Computed values

crystal & space group & system & method & remark & result & observed \\
\hline
Pd$_6$PtFe$_7$ & P4/mmm & +1.5% (001) biaxial strain, out-of-plane dimension fixed & DFT (PBEsol) & - & avg. NN distance r$_{NN}$ 2.665 Å; shortest bond length from Pt to its first coordination sphere 2.668 Å; largest Pt–ligand distance in the first coordination shell 2.712 Å & - \\
Ga$_2$La$_3$Sr$_3$O$_{10}$ & Fmm2 & - & DFT (PBEsol) & - & average volume per atom 14.3 Å³ per atom & - \\
Hf$_2$PbBaO$_6$ & Pmm2 & uniaxial strain ∥ [001]: +2.4% & DFT (PBEsol) & - & E$_{strained}$ − E$_{unstrained}$ 5.120 meV/atom; σ (uniaxial, tension positive) 4.579 GPa & - \\
Ruddlesden-Popper TiSr$_2$O$_4$ & I4/mmm & +1% equibiaxial strain in (110) & LAK & doubtful & hole eff. mass (directional harmonic avg.) 1.559 m_e & - \\
Ge$_3$Si & R$\bar{3}$m & +3% equibiaxial strain in (0001) & Tersoff (force field) & - & average volume per atom 23.0 Å³ per atom & - \\
Ge$_2$Y$_2$O$_5$ & P$\bar{3}$m1 & - & DFT-LDA & - & hole eff. mass (directional harmonic avg.) 1.420 m_e & - \\
ZrTaVSi6 & P2 & -0.75% uniaxial strain along [010] & r2SCAN meta-GGA & - & length of lattice vector a 4.753 Å; b 6.530 Å; c lattice constant 4.804 Å; ρ$_{calc}$ 6.278 g cm⁻³; avg. NN distance r$_{NN}$ 2.528 Å; shortest bond length from V to its first coordination sphere 2.505 Å & - \\
NiRu$_7$ & Im$\bar{3}$m & - & GFN1-xTB (tight binding) & without LO-TO splitting & maximum zone-center phonon frequency (no LO-TO splitting) 128 cm-1 & - \\
AuFeMg & Amm2 & pressure: 5 GPa & r2SCAN meta-GGA & - & average volume per atom 15.3 Å³ per atom & - \\
Ga$_4$P$_2$AsSb & I$\bar{4}$ & +0.8% equibiaxial strain in (110) & HSE06@PBE & - & calculated E$_g$ (direct) 1.354 eV & - \\
hexagonal diamond Si & - & -2.25% equibiaxial strain in (0001) & r2SCAN meta-GGA & - & E$_{strained}$ − E$_{unstrained}$ 16.09 meV/atom; average in-plane stress (tensile positive) -5.855 GPa & - \\
wurtzite GaN & - & - & PET-OMat-S (machine-learned potential) & - & elastic tensor component C$_{44}$ 101.4 GPa; Poisson's ratio (Voigt–Reuss–Hill average) 0.222; hardness (Vickers, empirical estimate) 17.60 GPa; polycrystalline longitudinal elastic wave velocity v$_l$ 7.429 km/s; speed of sound (shear waves, polycrystal) 4.440 km/s; elastic-constant Debye temperature T$_D$ 643.4 K & C44 = 105 GPa (wurtzite, single crystal, bulk), Poisson's ratio = 0.23 (wurtzite), Knoop hardness = 10.8 GPa (wurtzite, 300 K), longitudinal speed of sound = 7.8 km/s (from the single-crystal elastic constants), transverse speed of sound = 4.444 km/s (single crystal, average of measured single-crystal elastic constants), Debye temperature = 600 K (wurtzite) \\
GaLiO$_2$ & P6$_3$/mmc & - & PBE0+D4 & - & calculated bandgap 5.23 eV & GaLiO2 (Pna21): band gap = 5.2 eV \\
Ti2CS & P63/mmc & at 8 GPa & DFT-LDA & - & average volume per atom 11.4 Å³ per atom & Ti2CS (P63/mmc) at ambient pressure: volume = 12.49 Å³/atom (diffraction) \\
spinel Sn$_3$N$_4$ & Fd$\bar{3}$m & - & DFT (PBEsol) & - & CBM effective mass 0.09 m_e & - \\
SiC & R3m & - & DFT (PBE) & doubtful: it includes the strain energy of another functional's geometry & formation enthalpy 0.51 eV atom⁻¹ & SiC (phase not stated): formation enthalpy = -15 kcal/mol (298 K) \\